Calculated properties

formula & space group & case & functional & volume [Å³ per atom] & lab value \\
\hline
Cd2Sc3InO8 & R-3m & -2.4% equibiaxial strain in (0001) & PBEsol & 12.7 & - \\
In2Ga2TeSe2S & Cm & - & rVV10 & 28.9 & - \\
InGaF6 & R-3 & - & PET-MAD-S 1.6 (machine-learned potential) & 12.9 & - \\
ZrRhPdAl & I-4m2 & - & r2SCAN+SOC & 16.0 & - \\
Ba2TiSnO6 & Fm-3m & - & TPSS & 13.6 & - \\
Mg2Si2PAs3 & C2 & - & SevenNet-l3i5 (machine-learned potential) & 23.3 & - \\
In3Al2P4Sb & R3m & - & PET-OMat-S (machine-learned potential) & 25.7 & - \\
LuAu4Sn & P6/mmm & - & HSEsol & 19.6 & - \\
YScAg & I4mm & - & AM05 & 23.5 & - \\
MgZnCd5Te7 & Cm & external pressure of 4 GPa & r²SCAN & 31.4 & - \\
YCuSnS3 & P21/m & - & SG4 & 20.3 & - \\
2H-germanium & - & -2% strain applied along the [1-100] axis & MACE-MPA-0 (machine-learned potential) & 23.3 & unstrained Ge (Fd-3m): volume 22.63 Å³/atom (298 K, diffraction) \\
Sc4SnO8 & C2/m & - & PBEsol & 13.4 & - \\
CaMgZnAl & F-43m & external pressure of 1.5 GPa & LDA & 19.2 & - \\
NbCo2 & Immm & - & PBEsol & 12.5 & NbCo2 (Fd-3m): volume 12.95 Å³/atom (diffraction) \\
Y2AgAuTe & P-6m2 & - & HISS & 26.7 & - \\
carbon disulphide & R-3c & external pressure of 2 GPa & rVV10 & 21.7 & - \\
Mg2CdS2Se & Cmc21 & - & AM05 & 24.6 & - \\
BaPbS2 & Pm & - & PBEsol & 29.3 & - \\
TeBr3 & Cm & - & optB88-vdW & 34.8 & - \\
MgPb3S4 & P3m1 & - & r²SCAN & 31.2 & - \\
Ba2Sb2O5 & P21/c & - & PBEsol & 17.4 & - \\
TaWSi2As2 & P4mm & - & PBEsol & 15.5 & - \\
Sr2CN2F2 & P-3m1 & -0.5% strain applied along the [1-100] axis & optPBE-vdW & 17.2 & - \\